[DFT (PBEsol)] Ca2CuGa in Fm-3m: ΘD (elastic) = 285.4 K
[PET-OMat-S (machine-learned potential)] Ca3S2Te in P-3m1: incompressibility = 49 GPa
[DFT (PBEsol)] InAlPAs in P3m1, +1.5% shear strain between [1-100] and [0001] (remark: without LO-TO splitting): highest phonon wavenumber at q = 0 (without LO–TO splitting) = 423 1/cm
[HSE06 hybrid DFT] tetragonal YSi2, uniaxial [100] strain of +3%: volume per atom = 19.2 Å3/atom [measured: unstrained YSi2 (P6/mmm): volume 17.71 Å³/atom (diffraction)]
[HISS] Sr3Al2As3P in C2: calculated VBM–CBM gap = 2.14 eV
[r2SCAN meta-GGA] NaBiSTe in R3m: average electron effective mass = 0.20 m0
[DFT (PBEsol)] Pd4Cu in I4/mmm: wavenumber of the lowest-lying optical phonon at the Brillouin zone centre (negative if imaginary) = 88.95 1/cm
[DFT (PBEsol)] Sc2In2YN5 in R3m (remark: doubtful): direction-averaged lattice contribution to the thermal conductivity at 300 K = 8.300 W/m-K, lattice thermal conductivity in the c direction at 300 K = 5.843 W/m-K, Tr(κL)/3 at 300 K with zero isotopic mass variance = 8.306 W/m-K
[PBEsol+SOC] VPd3 in Pm-3m: magnetization M = 0.30 μ_B/atom
[DFT (PBEsol)] Cs2AlF5 in P4/mmm: ΘD (elastic) = 246.4 K
[DFT (PBEsol)] NiCu2Pt in P4/mmm: stiffness matrix element C13 = 184.1 GPa, stiffness matrix element C33 = 261.6 GPa, stiffness matrix element C44 = 102.8 GPa, Poisson's ratio (Voigt–Reuss–Hill average) = 0.352, longitudinal sound speed in the polycrystalline material = 4.824 km s⁻¹, transverse elastic wave velocity in the polycrystal = 2.302 km s⁻¹
[PET-OMat-S (machine-learned potential)] Sc3Ru2Pt in Cmmm: wavenumber of the lowest-lying optical phonon at the Brillouin zone centre (negative if imaginary) = 98.10 1/cm
[r2SCAN meta-GGA] ZrRh2Au in P4/mmm: formation enthalpy = -0.73 eV/atom
[DFT (PBEsol)] Cd2Hg2Zn3Te7 in R3m (remark: without LO-TO splitting): highest phonon wavenumber at q = 0 (without LO–TO splitting) = 189 1/cm
[DFT-LDA] TiCu2Ga in P4/mmm: density of states N(E) averaged over approximately EF ± 0.2 eV = 0.961 states/eV per atom, Fermi-surface average of vF = 3.239 10⁵ m/s, G_Hill = 50.23 GPa, Hill-averaged Young's modulus = 136.1 GPa, total energy with respect to the Fm-3m structure = 103.1 meV per atom, Poisson's ratio (Voigt–Reuss–Hill average) = 0.354
[r2SCAN+D3(BJ)] As4Se3 in R-3m, +0.75% uniaxial strain along [1-100]: E_strain = 0.334 meV per atom, uniaxial stress σ (positive in tension) = 0.625 GPa